DFT results

With r²SCAN, we obtain for HgFeF$_6$ in P$\bar{1}$, #2 a calculated minimum direct energy gap of 1.36 eV.

With r²SCAN, we obtain for EuMgGa in Pnma, #62 a largest atom-resolved magnetic moment of 6.86 Bohr magnetons, a magnetization of 0.00 T, an absolute value of the spin polarization at E$_F$ of 0.0 % and an energetic preference for ferromagnetism over the lowest-lying alternative ordering of -17 meV per magnetic atom.

Calculations on CuCd(OH)4 in P21 with r2SCAN+rVV10 yield a largest atom-resolved magnetic moment of 0.70 Bohr magnetons, a magnetization of 0.00 T and an energetic preference for ferromagnetism over the lowest-lying alternative ordering of -5 meV per magnetic atom.

With r²SCAN, we obtain for H$_2$SO$_4$ (sulphuric acid) in C2/c, #15 a mean atomic volume of 11.1 Å³/atom. Experiment gives it a volume of 11.15 Å³/atom (diffraction).

Calculations on VRhPt in Cmmm, #65 with r²SCAN yield a largest atom-resolved magnetic moment of 1.30 Bohr magnetons, a magnetization of 0.00 T, an absolute value of the spin polarization at E$_F$ of 0.0 % and an energetic preference for ferromagnetism over the lowest-lying alternative ordering of -3 meV per magnetic atom.

With HSE06, we obtain for Ag$_2$S (silver(I) sulfide) in Cmcm, #63 a calculated minimum direct energy gap of 2.17 eV. When Ag2S (α, P21/c) is measured, the band gap is 0.9 eV (bulk, approximate value).

Calculations on TlFeCr$_2$O$_8$ in C2/m, #12 with r2SCAN+U yield a mean atomic volume of 15.6 Å³/atom.

With r²SCAN, we obtain for FeNiB$_2$ in Amm2, #38 a largest atom-resolved magnetic moment of 1.80 Bohr magnetons, a magnetization of 0.00 T, an absolute value of the spin polarization at E$_F$ of 0.0 % and an energetic preference for ferromagnetism over the lowest-lying alternative ordering of -11 meV per magnetic atom.